First-principles data

Crystal; Symmetry; experiment; Functional; Remark; Mean atomic volume [Å3/atom]
Ba₄Ru₃O₁₀; Cmce; -; LDA; -; 14
rhombohedral BiFeO₃; R3c; volume = 12.40 Å³/atom (10 K, diffraction); PBE+D3; -; 12
orthorhombic I; -; volume = 41.15 Å³/atom (100 K, diffraction); LDA; -; 37
spinel CuV₂S₄; -; -; HSE06; -; 17
KAsSe₂; Cc; KAsSe2 (P1): volume = 30.79 Å³/atom (diffraction); rVV10; -; 31
KInS₂; C2/c; volume = 27.91 Å³/atom (diffraction); HSE06; -; 29
Li₂In₂GeS₆; Cc; volume = 22.29 Å³/atom (296 K, diffraction); HSE06; -; 23
CsGdCdSe₃; Cmcm; volume = 31.48 Å³/atom (153 K, diffraction); LAK; -; 34
Rh₂TiSn; I4/mmm; -; r²SCAN0; -; 15
Cs₂AgInCl₆ double perovskite; -; volume = 28.68 Å³/atom (213 K, diffraction); HSE06+D3; -; 28
barite (BaSO₄); -; volume = 14.45 Å³/atom (diffraction); LDA; -; 14
hcp Dy; P63/mmc; volume = 31.53 Å³/atom (49 K, diffraction); BLYP; -; 33
Cs₂Hg₃I₈; Cm; volume = 45.23 Å³/atom (294 K, diffraction); LDA; -; 41
Cs₂HfF₆; P3̄m1; volume = 19.65 Å³/atom (diffraction); MS2; -; 20
NaYTe4O10; P42/nbc; volume = 16.82 Å³/atom (298 K, diffraction); PBE; -; 18
CeRhAs; Pnma; volume = 19.92 Å³/atom (diffraction); HSE06; -; 21
CaV₂O₆; C2/m; -; RPBE; it relaxed far from the starting structure; 16
Cs₂CuNbSe₄; Fddd; volume = 33.39 Å³/atom (293 K, diffraction); r2SCAN; -; 34
C15 SmRh₂; -; volume = 17.86 Å³/atom (diffraction); B3LYP; -; 19
B2 TiRu; Pm-3m; volume = 14.42 Å³/atom (diffraction); PBEsol; -; 14
CuAl₂O₄ spinel; -; volume = 9.40 Å³/atom (diffraction); RPBE; -; 10
gadolinium orthoferrite (GdFeO₃); -; volume = 11.50 Å³/atom (diffraction); r²SCAN+U; -; 12
Ir2S3; Pbcn; -; r²SCAN0; -; 16
GdRu₂; P6₃/mmc; -; vdW-DF2; -; 20